DFT results

We ran GGA-PBEsol on GeSnSSe in R3m and found that its G$_{VRH}$ is 30.37 GPa, its Hill-averaged Young's modulus is 75.55 GPa, its stiffness matrix element C11 is 104.4 GPa, its stiffness matrix element C12 is 25.79 GPa, its stiffness matrix element C13 is 34.13 GPa and its stiffness matrix element C33 is 58.31 GPa.
When GaBP$_2$ in R3m (under biaxial strain of +3% in the (0001) plane) is calculated with PBE+D3(BJ), the G$_{VRH}$ is 72.81 GPa, the Hill-averaged Young's modulus is 170.8 GPa, the stiffness matrix element C11 is 166.9 GPa, the stiffness matrix element C12 is 32.11 GPa and the stiffness matrix element C13 is 36.88 GPa.
Experiment gives NaI (Fm-3m) a shear modulus of 8.5 GPa (cubic, polycrystal, 293 K), a Young's modulus of 22 GPa, a C11 of 30.1 GPa (single crystal), a C12 of 8.8 GPa (NaCl structure, single crystal, 298 K, adiabatic, ultrasonic), a C44 of 7.36 GPa (cubic, single crystal, 298 K) and a Poisson's ratio of 0.28 (single crystal, 300 K, isotropic average of handbook single-crystal elastic constants). We ran PET-OMAD-S (machine-learned potential) on NaCl-type NaI and found that its G$_{VRH}$ is 8.70 GPa, its Hill-averaged Young's modulus is 21.97 GPa, its stiffness matrix element C11 is 33.77 GPa, its stiffness matrix element C12 is 6.21 GPa, its stiffness matrix element C44 is 6.34 GPa and its VRH Poisson's ratio is 0.262.
We ran SevenNet-l3i5 (machine-learned potential) on CdCS$_3$ in R-3c and found that its G$_{VRH}$ is 8.24 GPa, its Hill-averaged Young's modulus is 23.37 GPa, its stiffness matrix element C11 is 71.71 GPa, its stiffness matrix element C12 is 50.07 GPa, its stiffness matrix element C13 is 36.76 GPa and its stiffness matrix element C33 is 50.31 GPa.
When Pb$_4$TeSe$_3$ in Pm-3m is calculated with GGA-PBEsol, the G$_{VRH}$ is 28.60 GPa, the Hill-averaged Young's modulus is 72.40 GPa, the largest normal-mode wavenumber at the simulation cell's Brillouin-zone center is 106.0 1/cm, the energy relative to the composition-weighted average of PbSe and PbTe in their Fm-3m forms is 26.38 meV per atom, the VRH Poisson's ratio is 0.266 and the longitudinal sound speed in the polycrystalline material is 3.276 km/s.
We ran GGA-PBEsol on Cd2STe in P3m1 and found that its G$_{VRH}$ is 13.96 GPa, its Hill-averaged Young's modulus is 38.21 GPa, its stiffness matrix element C11 is 67.65 GPa, its stiffness matrix element C12 is 40.63 GPa, its stiffness matrix element C13 is 34.94 GPa and its stiffness matrix element C33 is 80.21 GPa.
As measured, LiBr (Fm-3m) has a shear modulus of 14.7 GPa (rock salt, 300 K, Hill average of single-crystal elastic constants, ultrasonic pulse), a Young's modulus of 37.67 GPa (NaCl structure, polycrystal, 298 K, Voigt-Reuss-Hill average of single-crystal constants, from single-crystal elastic constants), a C11 of 39.4 GPa (single crystal, 298 K), a C12 of 18.8 GPa (single crystal, 298 K) and a C44 of 19.1 GPa (rock salt, single crystal). When B1 LiBr is calculated with GGA-PBEsol, the G$_{VRH}$ is 19.13 GPa, the Hill-averaged Young's modulus is 47.05 GPa, the stiffness matrix element C11 is 52.97 GPa, the stiffness matrix element C12 is 17.01 GPa, the stiffness matrix element C44 is 19.94 GPa and the largest normal-mode wavenumber at the simulation cell's Brillouin-zone center is 205.9 1/cm.
We ran PET-OMAD-S (machine-learned potential) on strontium palladium silicide (SrPd$_2$Si$_2$) in I4/mmm and found that its G$_{VRH}$ is 44.62 GPa, its Hill-averaged Young's modulus is 115.8 GPa, its stiffness matrix element C11 is 153.2 GPa, its stiffness matrix element C12 is 54.32 GPa, its stiffness matrix element C13 is 75.42 GPa and its stiffness matrix element C33 is 141.9 GPa.
When B1 ScP is calculated with CHGNet 0.3.0 (machine-learned potential), the G$_{VRH}$ is 24.06 GPa, the Hill-averaged Young's modulus is 65.03 GPa, the stiffness matrix element C11 is 96.58 GPa, the stiffness matrix element C12 is 61.06 GPa, the stiffness matrix element C44 is 29.49 GPa and the VRH Poisson's ratio is 0.351.
When In$_2$BP$_3$ in I-4m2 is calculated with GGA-PBEsol, the G$_{VRH}$ is 40.12 GPa, the Hill-averaged Young's modulus is 104.1 GPa, the stiffness matrix element C11 is 141.7 GPa, the stiffness matrix element C12 is 39.39 GPa and the stiffness matrix element C13 is 65.23 GPa.
When CdO in Fm-3m is calculated with GGA-PBEsol, the G$_{VRH}$ is 49.10 GPa, the Hill-averaged Young's modulus is 132.5 GPa, the stiffness matrix element C11 is 217.4 GPa, the stiffness matrix element C12 is 110.5 GPa, the stiffness matrix element C44 is 46.40 GPa and the VRH Poisson's ratio is 0.349.
When scandium aluminum nitride (ScAl$_2$N$_3$) in I-4m2 is calculated with GGA-PBEsol, the G$_{VRH}$ is 69.59 GPa, the Hill-averaged Young's modulus is 184.8 GPa, the stiffness matrix element C11 is 329.3 GPa, the stiffness matrix element C12 is 57.49 GPa and the stiffness matrix element C13 is 148.8 GPa.
Experimentally, KCl (Fm-3m) has a shear modulus of 9.9 GPa (single crystal, geometric mean [C44(C11-C12)/2]^1/2 from single-crystal stiffnesses), a Young's modulus of 23 GPa (polycrystal, 298 K), a C11 of 39.8 GPa (rock-salt, single crystal, 293 K), a C12 of 6.9 GPa (295 K) and a C44 of 6.29 GPa (rocksalt). We ran LDA on rock-salt KCl in Fm-3m and found that its G$_{VRH}$ is 11.86 GPa, its Hill-averaged Young's modulus is 30.63 GPa, its stiffness matrix element C11 is 60.04 GPa, its stiffness matrix element C12 is 6.73 GPa and its stiffness matrix element C44 is 6.41 GPa.
We ran GGA-PBEsol on B3 BeS and found that its G$_{VRH}$ is 66.21 GPa, its Hill-averaged Young's modulus is 162.0 GPa, its stiffness matrix element C11 is 160.5 GPa, its stiffness matrix element C12 is 65.94 GPa and its stiffness matrix element C44 is 82.95 GPa.
Experimentally, LiF (Fm-3m) has a shear modulus of 49 GPa, a Young's modulus of 118.64 GPa (NaCl structure, polycrystal, 298 K, Voigt-Reuss-Hill average of single-crystal constants, from single-crystal elastic constants), a C11 of 113.6 GPa (295 K), a C12 of 42.6 GPa (single crystal, 293 K, ultrasonic), a C44 of 63.5 GPa (293 K) and a Poisson's ratio of 0.225. We ran PET-OMAD-S (machine-learned potential) on LiF in Fm-3m and found that its G$_{VRH}$ is 56.24 GPa, its Hill-averaged Young's modulus is 138.4 GPa, its stiffness matrix element C11 is 143.3 GPa, its stiffness matrix element C12 is 56.76 GPa, its stiffness matrix element C44 is 67.01 GPa and its VRH Poisson's ratio is 0.231.
When lanthanum yttrium sulfide (La$_3$YS$_4$) in Pm-3m is calculated with PET-OMAD-S (machine-learned potential), the G$_{VRH}$ is 29.82 GPa, the Hill-averaged Young's modulus is 79.01 GPa, the largest normal-mode wavenumber at the simulation cell's Brillouin-zone center is 263.3 1/cm, the energy relative to the composition-weighted average of LaS and YS in their Fm-3m forms is 27.35 meV per atom, the VRH Poisson's ratio is 0.325 and the longitudinal sound speed in the polycrystalline material is 4.525 km/s.
When Hf (P63/mmc) at ambient pressure is measured, the shear modulus is 55.8 GPa (polycrystal average from elastic constants), the C13 is 66 GPa and the C33 is 196.9 GPa (single crystal, 298 K). When Hf (hexagonal, P63/mmc) at ambient pressure is measured, the Young's modulus is 138 GPa (298 K) and the C11 is 181.1 GPa (single crystal, 293 K). When Hf (α, hcp, P63/mmc) at ambient pressure is measured, the C12 is 77.2 GPa (single crystal, 298 K, adiabatic). We ran PET-OMAD-S (machine-learned potential) on hcp Hf in P6$_3$/mmc (pressure: 4.5 GPa) and found that its G$_{VRH}$ is 48.21 GPa, its Hill-averaged Young's modulus is 126.3 GPa, its stiffness matrix element C11 is 173.0 GPa, its stiffness matrix element C12 is 74.13 GPa, its stiffness matrix element C13 is 75.97 GPa and its stiffness matrix element C33 is 200.8 GPa.
In experiments on SnO2 (P42/mnm), the shear modulus is 98 GPa (polycrystal, ultrasonic), the Young's modulus is 263 GPa (298 K) and the Poisson's ratio is 0.291 (polycrystal, 293 K). In experiments on SnO2 (rutile, P42/mnm), the longitudinal speed of sound is 7.14 km/s (polycrystal). When anatase-type SnO$_2$ is calculated with GGA-PBEsol, the G$_{VRH}$ is 50.31 GPa, the Hill-averaged Young's modulus is 136.0 GPa, the energy difference ΔE vs. the rutile-type polymorph is 74.26 meV per atom, the VRH Poisson's ratio is 0.352 and the longitudinal sound speed in the polycrystalline material is 6.027 km/s.
When ε-ZrH2 in I4/mmm is calculated with r²SCAN (remark: doubtful), the G$_{VRH}$ is 26.02 GPa, the VRH Poisson's ratio is 0.411, the longitudinal sound speed in the polycrystalline material is 5.540 km/s, the polycrystalline shear wave velocity is 2.148 km/s and the Debye characteristic temperature from elastic data is 346.7 K.
When Hf2CP in P-3m1 is calculated with SevenNet-0 (machine-learned potential), the G$_{VRH}$ is 73.54 GPa, the Hill-averaged Young's modulus is 192.1 GPa, the stiffness matrix element C11 is 244.2 GPa, the stiffness matrix element C12 is 100.2 GPa, the stiffness matrix element C13 is 129.1 GPa and the stiffness matrix element C33 is 294.2 GPa.
In experiments on RbBr (NaCl structure, Fm-3m), the Young's modulus is 16.71 GPa (polycrystal, 298 K, Voigt-Reuss-Hill average of single-crystal constants, from single-crystal elastic constants). In experiments on RbBr (rock salt, Fm-3m), the shear modulus is 6.46 GPa (single crystal, 295 K, Hill average of single-crystal constants, ultrasonic pulse). When CsCl-type RbBr in Pm-3m is calculated with GGA-PBEsol, the G$_{VRH}$ is 9.87 GPa, the Hill-averaged Young's modulus is 24.85 GPa, the stiffness matrix element C11 is 37.40 GPa, the stiffness matrix element C12 is 7.04 GPa and the stiffness matrix element C44 is 7.35 GPa.
As measured, CaMgC2O6 (R-3) has a shear modulus of 45 GPa (dolomite), a Young's modulus of 116.6 GPa (dolomite), a C11 of 205 GPa (dolomite), a C12 of 68.5 GPa (Brillouin scattering) and a C13 of 57.4 GPa (dolomite, 298 K). We ran GGA-PBEsol on dolomite (CaMgC$_2$O$_6$) and found that its G$_{VRH}$ is 45.88 GPa, its Hill-averaged Young's modulus is 118.8 GPa, its stiffness matrix element C11 is 205.9 GPa, its stiffness matrix element C12 is 71.40 GPa and its stiffness matrix element C13 is 61.73 GPa.
In the lab, SiC (F-43m) shows a shear modulus of 168 GPa (β, single crystal, unrelaxed, resolved on {111}<110> slip system, from measured elastic constants), a Young's modulus of 400 GPa (β, ceramic), a C11 of 390 GPa (cubic), a C12 of 142 GPa (zinc blende (3C, beta), quoted earlier experiment) and a C44 of 256 GPa (cubic). When 3C-SiC in F-43m is calculated with GGA-PBEsol, the G$_{VRH}$ is 187.2 GPa, the Hill-averaged Young's modulus is 438.4 GPa, the stiffness matrix element C11 is 390.3 GPa, the stiffness matrix element C12 is 137.8 GPa and the stiffness matrix element C44 is 243.8 GPa.
We ran PET-OMAD-S (machine-learned potential) on intermetallic TaMo in Pm-3m (same cell size and shape as WMo) and found that its G$_{VRH}$ is 66.82 GPa, its Hill-averaged Young's modulus is 185.0 GPa, its stiffness matrix element C11 is 383.1 GPa, its stiffness matrix element C12 is 208.9 GPa, its stiffness matrix element C44 is 55.92 GPa and its VRH Poisson's ratio is 0.385.